Formula	Symmetry	System	experiment	Theory	Remark	Result
monoclinic ordered AlP0.5As0.25Sb0.25	Pm	-	-	GGA-PBE	-	bulk modulus 67 GPa
trigonal FeNiTe2	P-3m1	-4.5% biaxial strain in the (10-10) plane	-	DFT-LDA	-	volume 16.3 A^3/atom
MgCd4O5	Cm	at 5 GPa	-	GGA-PBEsol	-	maximum first-shell bond length around magnesium 1.972 Å; relative volume variation -4.183 %
monoclinic Hf2Ti5N7	C2/m	C2/m order with 43% unlike pairs	-	GGA-PBE	-	volume 10.3 A^3/atom
MgCoO2	P3m1	-	-	CHGNet 0.3.0 (machine-learned potential)	not the ground state	C44 30.56 GPa; VRH Poisson's ratio 0.358; v_L (polycrystal) 5.772 km/s; polycrystalline shear wave velocity 2.713 km/s; Debye temperature Θ_D from the average sound velocity 394.2 K
orthorhombic Gd3FeTl10	Pmmm	-	-	PBE+U	-	calculated E_CBM − E_VBM over the mesh k-points only (may exceed the true E_g, taken as 0 if below 0.1 eV) 0.00 eV
orthorhombic ordered W0.5Mo0.5N	Pmc21	+3% biaxial strain in the (100) plane	-	LAK	-	density of states within about 0.2 eV of the Fermi energy 0.382 states/eV per atom
monoclinic copper difluoride	-	-	-	GGA-PBE	not the ground state	min. F–1NN distance 1.950 Å; maximum first-shell bond length around fluorine 1.960 Å
trigonal Mg3Zn2CdS3Se3	P31m	-	-	GGA-PBEsol	-	lowest ω_opt(Γ) (< 0 if imaginary) 60.93 1/cm; average electronic part of the relative permittivity 5.585; directionally averaged long-wavelength refractive index 2.363
orthorhombic ordered Ba0.5Sr0.5RuO3	Imm2	-	-	LAK	-	magnetic moment per atom 0.40 μB/atom
hcp copper	-	at 6 GPa	Cu (Fm-3m) at ambient pressure: volume 11.50 Å³/atom (diffraction)	PET-OMAD-S (machine-learned potential)	-	volume 10.9 A^3/atom
rhombohedral ordered Cs0.5Na0.5Cl	R-3m	-	-	GGA-PBE	-	lowest ω_opt(Γ) (< 0 if imaginary) 65.34 1/cm; average electronic part of the relative permittivity 2.511
monoclinic ordered Ta0.5Nb0.5N	Pm	-	-	PW91	-	density of states within about 0.4 eV of the Fermi energy 0.092 states/eV per atom
WTe2 (tungsten(IV) telluride)	-	atomically thin sheet	-	HSEsol	-	calculated energy gap 1.70 eV
monoclinic ordered Mg0.75Zn0.25S	C2/m	+1.2% biaxial strain in the (010) plane	-	DFT-LDA	-	calculated energy gap 1.46 eV
cubic ordered CsI0.5Br0.5	Fm-3m	-1.6% biaxial strain in the (001) plane	-	GGA-PBEsol	-	lowest ω_opt(Γ) (< 0 if imaginary) 53.92 1/cm; average electronic part of the relative permittivity 3.372